Calculated properties

At the AM05 level, C15 LuFe2 (Fd-3m) shows a magnetic moment per atom of 0.93 μB per atom. Experimentally, LuFe2 (Fd-3m) has a saturation moment per atom of 0.99 μB (C15).
According to DFT (r2SCAN), 1T-SnSe2 (P-3m1) has an atomic volume of 27.7 Å^3/atom. In experiments on it, the volume is 25.74 Å³/atom (diffraction).
At the r2SCANh level, double perovskite Ba2MgWO6 (Fm-3m) (remark: the highest of several) shows a LO phonon frequency at Γ of 714 cm^-1.
At the G₀W₀@HSE06 level, InI (Cmcm) (geometry: r2SCAN-rVV10) shows a calculated energy band gap of 1.95 eV.
At the PBE+D3 level, alpha-CoI2 (P-3m1) (remark: in its own antiferromagnetic order) shows a magnetic moment per atom of 0.00 μB per atom.
At the hybrid DFT (HSE06) level, Hg3Tl2Te4 (C2/c) (geometry: r2SCAN-rVV10) shows a calculated energy band gap of 1.29 eV. Experiment gives it an optical gap of 0.9 eV (at an unstated temperature).
According to AM05, Mn7SiO12 (I41/acd) has an atomic volume of 10.3 Å^3/atom. Experiment gives Mn7SiO12 (I41/acd) a volume of 10.19 Å³/atom (diffraction).
At the AM05 level, SnHf2C MAX phase shows an a-axis lattice constant of 3.301 Å and a cell parameter along the c axis of 14.337 Å. Measurements on it find a = 3.3, c = 14.4 Å.
According to PBE+D3, cubic Laves phase Al2La has a K_0 of 72 GPa. Experimentally, Al2La (Fd-3m) has a bulk modulus of 69 GPa.
According to vdW-DF-cx, hexagonal ErSi2 has an enthalpy of formation of -0.55 eV per atom.
According to hybrid DFT (HSE06), NiDySb (F-43m) has an atomic volume of 20.9 Å^3/atom. Experimentally, it has a volume of 20.92 Å³/atom (diffraction).
At the hybrid DFT (HSE06) level, AlLa (Cmcm) shows an enthalpy of formation of -0.51 eV per atom.
According to DFT (r2SCAN), VKO3 (Pbcm) (geometry: r2SCAN-rVV10) (remark: of the electrons alone, at long wavelengths) has an optical refractive index of 1.79 and a Δn of 0.123. In the lab, VKO3 (Pbcm) shows a refractive index of 1.901 (at 589 nm, greatest principal value) and a size of the birefringence of 0.142.
At the B3LYP level, MgB4 (Pnma) shows an atomic volume of 8.9 Å^3/atom. Experimentally, it has a volume of 9.04 Å³/atom (diffraction).
According to PBE0, Os2CsO6 (Fd-3m) has an atomic volume of 14.5 Å^3/atom.
At the GLLB-SC level, Sb5O7I (P21/c) (on the r2SCAN+rVV10 structure) shows a calculated minimum direct energy gap of 4.54 eV. Measurements on Sb5O7I (P21/c) find an optical gap of 3.3 eV (2MC, single crystal, 298 K, optical absorption edge).